Cd3BN3 (P4/mmm) by SevenNet-l3i5 (machine-learned potential) -> volume 14.1 Å³ per atom
Al5P2As3 (R3m), (0001) biaxial strain, ε = -0.5% by PET-OMat-S (machine-learned potential) -> volume 22.3 Å³ per atom
TaMoTe4 (P-6m2) by r2SCAN+rVV10 -> volume 26.7 Å³ per atom
BaPbZr2O6 (Pmm2) by LAK -> volume 15.2 Å³ per atom
Sn2SSe3 (P3m1) by optB88-vdW -> volume 25.7 Å³ per atom
CuAl3 (Pm-3m) by DFT (LDA) -> volume 14.2 Å³ per atom
TiWGe (P-62m), at p = 12 GPa by DFT-r2SCAN -> volume 14.9 Å³ per atom
MoNbAg2Al4 (Pmm2) by DFT-PBEsol -> volume 15.9 Å³ per atom
Li (Im-3m) by rev-vdW-DF2 -> volume 20.8 Å³ per atom [measured: volume = 21.61 Å³/atom (293 K, diffraction)]
HfOS (P213) by PET-OMAD-S (machine-learned potential) -> volume 14.9 Å³ per atom
TaMoC2 (P-3m1) by DFT-PBE -> volume 11.1 Å³ per atom
TiMo (Pm-3m) by DFT-r2SCAN -> volume 15.7 Å³ per atom
Li4Ti2SiGeO10 (P-4m2), +2.4% biaxial strain in the (001) plane by PET-MAD-S 1.6 (machine-learned potential) -> volume 10.5 Å³ per atom
AgInSn2 (P-6m2), under uniaxial strain of -3% in the [11-20] direction by DFT (LDA) -> volume 24.6 Å³ per atom
wurtzite HgTe, (11-20) biaxial strain, ε = +1.5% by PET-MAD-S 1.6+D3(BJ) (machine-learned potential) -> volume 35.4 Å³ per atom [measured: unstrained HgTe (F-43m): volume = 33.50 Å³/atom (diffraction)]
BaSrHfZrO6 (P2/m) by DFT-r2SCAN -> volume 14.3 Å³ per atom
Ti3P2Se3 (P-62m) by DFT-PBE -> volume 18.3 Å³ per atom
RuCoNiGe6 (C2/m) by DFT-PBEsol -> volume 15.4 Å³ per atom
CuAl (Pm-3m) by DFT-PBEsol -> volume 13.0 Å³ per atom [measured: CuAl (C2/m): volume = 14.03 Å³/atom (diffraction)]
Ta7WC6Si2 (Cm) by MACE-MPA-0 (machine-learned potential) -> volume 12.6 Å³ per atom
Cs2ZrBr3I3 (R3m) by WC -> volume 38.9 Å³ per atom
TaMoN (P4/nmm) by PET-MAD-S 1.6 (machine-learned potential) -> volume 12.4 Å³ per atom [measured: volume = 12.34 Å³/atom (diffraction)]
rhombohedral AgBiSe2 (R-3m), +1.2% uniaxial strain along [11-20] by MACE-MPA-0 (machine-learned potential) -> volume 25.4 Å³ per atom [measured: unstrained AgBiSe2 (R-3m): volume = 24.77 Å³/atom (diffraction)]
HfO2 (Pca21) by PET-OMAD-S (machine-learned potential) -> volume 10.9 Å³ per atom [measured: HfO2 (P21/c): volume = 11.53 Å³/atom (diffraction)]